First-principles data

NaSr₂AcTe₂Se₂ (P2/m, monoclinic), uniaxially strained by +1% along [010] / r²SCAN / d_max from Se to its first coordination shell: 3.378 Å / average strain perpendicular to the loading direction: -0.247 %
cotunnite HfO₂ (Pnma, orthorhombic), (001) biaxial strain, ε = +1.2% / r²SCAN / volume: 10.0 Å³ per atom [experiment: unstrained HfO2 (P21/c): volume 11.53 Å³/atom (diffraction)]
Pt (P63/mmc) / LDA / ab-plane ρ × λ: 3.721 10⁻¹⁶ Ω m² / ρ × λ parallel to the c axis: 8.446 10⁻¹⁶ Ω m²
NiAuIn₄ (P4/mmm, tetragonal) / GGA-PBEsol / lowest zone-center optical phonon frequency (negative if imaginary): 76.15 1/cm
Pb3Sn2HgTe6 (C2/m) / HSEsol / DOS near EF (about ±0.4 eV): 0.176 states/eV per atom
FeIr₃ (I4/mmm, tetragonal) / SevenNet-l3i5 (machine-learned potential) / lowest zone-center optical phonon frequency (negative if imaginary): 85.58 1/cm
Rb₃AgMg₄Sb₄ (I4mm, tetragonal) / HSE (remark: doubtful: it includes the strain energy of another functional's geometry) / formation energy from the elements: -0.53 eV per atom
HfZrPtSe₆ (P3m1, trigonal) / r2SCAN+rVV10 / cell length a: 3.745 Å / cell parameter along the c axis: 17.86 Å / ρ: 7.183 g/cm^3 / mean NN distance: 2.623 Å / shortest center-to-vertex distance in the Hf coordination polyhedron: 2.667 Å / d_max from Hf to its first coordination shell: 2.668 Å
TaAs₂ (P-1, triclinic) / PET-OMAD-S (machine-learned potential) / bulk modulus: 135 GPa
Cs3SbTe3 (R3m) / MACE-MPA-0 (machine-learned potential) / single-crystal elastic constant C44: 3.47 GPa / νH: 0.285 / longitudinal wave velocity of the polycrystalline aggregate: 1.409 km/s / polycrystalline transverse sound velocity: 0.773 km/s / elastic Debye temperature θD: 69.16 K
TiNbSi₂ (Immm, orthorhombic), fixed TiVSi₂ cell / HSE12+SOC / calculated Eg: 0.00 eV
SrCdIn2Sn (I4mm) / LDA / formation energy from the elements: -0.35 eV per atom
Ga₃AlN₃P (P3m1, trigonal) / HSE / bulk modulus: 151 GPa
SrZn₃Ga (I4mm, tetragonal) / r²SCAN / ρ × λ parallel to the c axis: 13.01 10⁻¹⁶ Ω m²
Ca₄CdAs (P4/mmm, tetragonal) / HSE / DOS near EF (about ±0.2 eV): 0.324 states/eV per atom
ZrIr₂Li (P4/mmm, tetragonal), fixed ZrIr₂Zn cell / GGA-PBEsol / ρ × λ parallel to the c axis: 21.82 10⁻¹⁶ Ω m²